Computed values

Q: What does DFT (PBE) give for NbTa₃C₄ in Pmm2 (under uniaxial strain of +1.5% in the [001] direction, other dimensions fixed)?
A: The density of states within about 0.2 eV of the Fermi energy is 0.864 states/eV per atom, the E_strained − E_unstrained is 3.957 meV per atom and the uniaxial stress (+ tensile, − compressive) is 7.275 GPa.

Experiment gives unstrained CdSe (P63mc) a volume of 28.05 Å³/atom (diffraction).
Task: estimate the DFT (PBE) result for wurtzite CdSe in P63mc (+1% uniaxial strain along [0001]).
Answer: V/N 30.0 A^3/atom